Calculated properties

[PBEsol] trigonal AgAu₃ (No. 164): intrinsic resistivity at 300 K = 2.8 micro-ohm cm
[PBEsol] rutile RuO₂: intrinsic resistivity at 300 K = 39.6 micro-ohm cm; vs lab value: resistivity = 35 μΩ cm
[PBEsol] hexagonal MoVN₂ (No. 187): intrinsic resistivity at 300 K = 12.9 micro-ohm cm
[PBEsol] purple gold (AuAl₂): intrinsic resistivity at 300 K = 5.8 micro-ohm cm; vs lab value: resistivity = 8 μΩ cm (295 K, quoted from Jan et al.)
[r2SCAN] B2 HfRu: intrinsic resistivity at 300 K = 5.5 micro-ohm cm
[PBEsol] tetragonal Hf₂Ni (No. 140): intrinsic resistivity at 300 K = 115.2 micro-ohm cm
[r2SCAN] CsCl-type RuAl, ε_biax = +2.4% in the (001) plane: intrinsic resistivity at 300 K = 7.6 micro-ohm cm; vs lab value: unstrained RuAl (Pm-3m): resistivity = 14.3 μΩ cm (polycrystal, 300 K, van der Pauw)
[PBEsol] trigonal TaHf₂C₃ (No. 164): intrinsic resistivity at 300 K = 17.7 micro-ohm cm
[r2SCAN] tetragonal TiTaC₂ (No. 123): intrinsic resistivity at 300 K = 15.4 micro-ohm cm
[PBEsol] tetragonal HfTiCN (No. 123), keeping the HfZrCN lattice: intrinsic resistivity at 300 K = 29.7 micro-ohm cm
[PBEsol] tetragonal WMoC (No. 119): intrinsic resistivity at 300 K = 21.6 micro-ohm cm
[r2SCAN] C15 ZrZn₂ (No. 227) (remark: doubtful): intrinsic resistivity at 300 K = 89.1 micro-ohm cm